When Li2MgSi2Te2Se4 (space group P1) is calculated with the study of doping limits (r2SCAN, against HSE06's band edges), the p-type doping limit above the valence-band top is 1.16 eV, the n-type doping limit below the conduction-band bottom is 1.14 eV and the lower doping limit is 1.14 eV. As measured, LiBr (Fm-3m) has a volume of 20.81 Å³/atom (diffraction). We ran r2SCAN+rVV10 on zinc-blende lithium bromide and found that its volume is 24.5 Å³ per atom. We ran r2SCAN on a monoclinic Ag2CdSiTeSe3(111) slab (space group Cm, monoclinic) and found that its surface energy is 0.29 J/m². When Ba8V7O22 (space group C2/m) is calculated with r2SCAN+U, the formation energy is -2.96 eV per atom. When ErScS3 (space group Pnma) is calculated with the study of doping limits (r2SCAN, against HSE06's band edges), the p-type doping limit above the valence-band top is -0.28 eV and the n-type doping limit below the conduction-band bottom is 0.23 eV. We ran r2SCAN on interstitial He in Y3Pa3Hf2O16 (space group C222) and found that its change of the cell's net moment with one He atom added is 0.00 μB. Measurements on ZnSiO3 (R-3) find a density of 5.253 g/cm³ (ilmenite, X-ray density, powder X-ray diffraction). We ran HSE06+D3 on zinc metasilicate ilmenite and found that its calculated least direct gap is 6.44 eV, its density is 5.36 g/cm³ and its energy above competing phases is 65 meV/atom. We ran r2SCAN on orthorhombic Ta2B2Bi (space group Pmmn, orthorhombic) and found that its bulk modulus is 74 GPa. When the (101) surface of WNiBe (space group Imma) (no spin) is calculated with r2SCAN, the surface energy is 3.17 J/m². When tetragonal Si4Te5Se3 (space group I-4, tetragonal) is calculated with HSE06, the calculated least direct gap is 2.53 eV. We ran HSE06 on monoclinic LiCuCdGeS4 (space group Pc, monoclinic) and found that its calculated least direct gap is 2.34 eV and its calculated band gap with spin-orbit coupling is 2.34 eV. Measurements on InAs (F-43m) find a surface energy of 0.43 J/m² (single crystal, (110) face, indentation). We ran r2SCAN+rVV10 on a zinc-blende indium(III) arsenide(311) slab (space group F-43m, cubic) and found that its surface energy is 0.85 J/m². We ran r2SCAN on V2InC (space group P63/mmc) and found that its bulk modulus is 167 GPa. When tetragonal NdZnSbO (space group P4/nmm, tetragonal) is calculated with r2SCAN, the density is 6.94 g/cm³ and the energy above competing phases is -45 meV/atom. When rhombohedral Sn3(BO3)4 (space group R-3, rhombohedral) is calculated with r2SCAN+rVV10, the formation energy is -2.12 eV per atom. In experiments on Cu2ZnGeS4 (I-4), the band gap is 2.11 eV (10 K, optical transmission). When kesterite CZGS (space group I-4, tetragonal) is calculated with DD-r2SCANH with spin-orbit coupling, the calculated band gap is 1.86 eV.